First-principles data

| formula | space group | measured | functional | result |
|---|---|---|---|---|
| ZnNiSnF6 | P312 | - | r2SCAN+U and HSE06 | electronic permittivity 2.73; ionic permittivity 15.0; refractive index 1.65; birefringence 0.012; reflectance below the gap 0.060; electronic polarisability 10.9 Å³ per formula unit |
| Cs3Bi2Cl9 | P-3m1 | - | HSE06 | electronic permittivity 3.25; refractive index 1.80; birefringence 0.002; reflectance below the gap 0.082; electronic polarisability 47.3 Å³ per formula unit |
| K₃NaFeCl₆ | C2/c, no. 15 | K3NaFeCl6 (rinneite, R-3c): size of the birefringence 0.001 (single crystal, at 589 nm); K3NaFeCl6 (rinneite): refractive index 1.589 (at 589 nm, single listed index) | HSE06 | electronic permittivity 2.57; refractive index 1.60; birefringence 0.005; reflectance below the gap 0.054; electronic polarisability 22.9 Å³ per formula unit |
| MnGe₂Te₂F₂ | P4̄m2, no. 115 | - | HSE06 | electronic permittivity 10.1; refractive index 3.18; birefringence 0.634; reflectance below the gap 0.272; electronic polarisability 26.2 Å³ per formula unit |
| Dy3CuSiS7 | P63 | - | r²SCAN | electronic permittivity 6.90; ionic permittivity 8.28; refractive index 2.63; birefringence 0.060; reflectance below the gap 0.201; electronic polarisability 37.9 Å³ per formula unit |
| Nb2SbO7F | Cmmm | - | HSE06 | electronic permittivity 4.80; refractive index 2.19; birefringence 0.399; reflectance below the gap 0.139; electronic polarisability 17.6 Å³ per formula unit |
| Rb₄Fe₂O₅ | C2/c, no. 15 | - | HSE06 | electronic permittivity 3.01; refractive index 1.73; birefringence 0.177; reflectance below the gap 0.072; electronic polarisability 21.0 Å³ per formula unit |
| Ag₂ScAlTe₄ | I4̄, no. 82 | - | HSE06 | electronic permittivity 7.03; refractive index 2.65; birefringence 0.002; reflectance below the gap 0.205; electronic polarisability 40.6 Å³ per formula unit |
| InBS₂ | R3̄m, no. 166 | - | HSE06 | electronic permittivity 7.47; refractive index 2.73; birefringence 0.221; reflectance below the gap 0.215; electronic polarisability 13.6 Å³ per formula unit |
| Y3GaO6 | Cmc21 | - | r²SCAN | electronic permittivity 3.84; ionic permittivity 9.61; refractive index 1.96; birefringence 0.039; reflectance below the gap 0.105; electronic polarisability 15.4 Å³ per formula unit |
| ZnTeO₄ | Pbcn, no. 60 | - | HSE06 | electronic permittivity 4.05; refractive index 2.01; birefringence 0.036; reflectance below the gap 0.113; electronic polarisability 8.10 Å³ per formula unit |
| CoSO₄·H₂O | C2/c, no. 15 | refractive index 1.639 | HSE06 | electronic permittivity 2.68; refractive index 1.64; birefringence 0.079; reflectance below the gap 0.058; electronic polarisability 7.60 Å³ per formula unit |
| YAlTeO₆ | P3̄1c, no. 163 | - | r²SCAN | electronic permittivity 3.48; ionic permittivity 8.17; refractive index 1.87; birefringence 0.053; reflectance below the gap 0.091; electronic polarisability 11.5 Å³ per formula unit |
| YSnF₇ | P2₁, no. 4 | - | r²SCAN | electronic permittivity 2.16; ionic permittivity 4.17; refractive index 1.47; birefringence 0.011; reflectance below the gap 0.036; electronic polarisability 8.92 Å³ per formula unit |
| KSbO₃ | R3̄, no. 148 | - | r²SCAN | electronic permittivity 3.02; ionic permittivity 4.06; refractive index 1.74; birefringence 0.166; reflectance below the gap 0.073; electronic polarisability 7.40 Å³ per formula unit |
| Ba3GaN3 | P63/m | - | HSE06 | electronic permittivity 5.83; refractive index 2.41; birefringence 0.390; reflectance below the gap 0.172; electronic polarisability 23.6 Å³ per formula unit |
| La₃Mo₂O₁₀ | P1, no. 1 | - | r2SCAN+U and HSE06 | electronic permittivity 4.40; ionic permittivity 19.3; refractive index 2.10; birefringence 0.109; reflectance below the gap 0.126; electronic polarisability 27.3 Å³ per formula unit |
| Sm2TiO5 | Pnma | - | HSE06 | electronic permittivity 3.90; refractive index 1.97; birefringence 0.021; reflectance below the gap 0.107; electronic polarisability 13.4 Å³ per formula unit |
| Cs2ZrSe3 | Cmcm | - | HSE06 | electronic permittivity 4.45; refractive index 2.11; birefringence 0.374; reflectance below the gap 0.127; electronic polarisability 28.2 Å³ per formula unit |
| EuSnF₇ | P2₁, no. 4 | - | r2SCAN and HSE06 | electronic permittivity 2.13; ionic permittivity 4.52; refractive index 1.46; birefringence 0.012; reflectance below the gap 0.035; electronic polarisability 9.15 Å³ per formula unit |
| rhombohedral CrCl₃ | R3̄, no. 148 | CrCl3 (phase not stated): refractive index 2 (at 589 nm) | HSE06 | electronic permittivity 3.72; refractive index 1.93; birefringence 0.232; reflectance below the gap 0.101; electronic polarisability 10.1 Å³ per formula unit |
| MgCoSnO4 | Imma | - | HSE06 | electronic permittivity 3.50; refractive index 1.87; birefringence 0.073; reflectance below the gap 0.092; electronic polarisability 8.87 Å³ per formula unit |
| Ba₂BiFeO₅ | Cmc2₁, no. 36 | - | HSE06 | electronic permittivity 4.29; refractive index 2.07; birefringence 0.146; reflectance below the gap 0.122; electronic polarisability 19.6 Å³ per formula unit |
| SrAl₂S₄ | Fddd, no. 70 | - | HSE06 | electronic permittivity 4.20; refractive index 2.05; birefringence 0.112; reflectance below the gap 0.119; electronic polarisability 20.3 Å³ per formula unit |
| Na₂BaSi₂O₆ | P2₁, no. 4 | - | r²SCAN | electronic permittivity 2.61; ionic permittivity 5.54; refractive index 1.62; birefringence 0.020; reflectance below the gap 0.055; electronic polarisability 12.9 Å³ per formula unit |
| Np(PO4)F | P21/c | - | r2SCAN and HSE06 | electronic permittivity 3.22; ionic permittivity 8.13; refractive index 1.80; birefringence 0.083; reflectance below the gap 0.081; electronic polarisability 9.67 Å³ per formula unit |
| BaIn₂Si₃O₁₀ | P2₁/m, no. 11 | - | r²SCAN | electronic permittivity 3.18; ionic permittivity 6.29; refractive index 1.78; birefringence 0.013; reflectance below the gap 0.079; electronic polarisability 20.5 Å³ per formula unit |
| Ba(PF₆)₂ | P1, no. 1 | - | HSE06 | electronic permittivity 1.92; refractive index 1.39; birefringence 0.013; reflectance below the gap 0.026; electronic polarisability 11.1 Å³ per formula unit |
| InSe | Pnnm, no. 58 | InSe (R3m): electronic permittivity 7.4 (in the basal plane) | HSE06 | electronic permittivity 10.3; refractive index 3.20; birefringence 0.584; reflectance below the gap 0.275; electronic polarisability 9.48 Å³ per formula unit |
| In3GaO6 | Ia-3 | - | HSE06 | electronic permittivity 4.02; refractive index 2.00; birefringence 0.000; reflectance below the gap 0.112; electronic polarisability 14.7 Å³ per formula unit |
| RbGeB3O7 | Pna21 | - | HSE06 | electronic permittivity 2.41; refractive index 1.55; birefringence 0.037; reflectance below the gap 0.047; electronic polarisability 11.9 Å³ per formula unit |
| ScNiAs | F-43m | - | HSE06 | electronic permittivity 14.4; refractive index 3.80; birefringence 0.000; reflectance below the gap 0.340; electronic polarisability 9.48 Å³ per formula unit |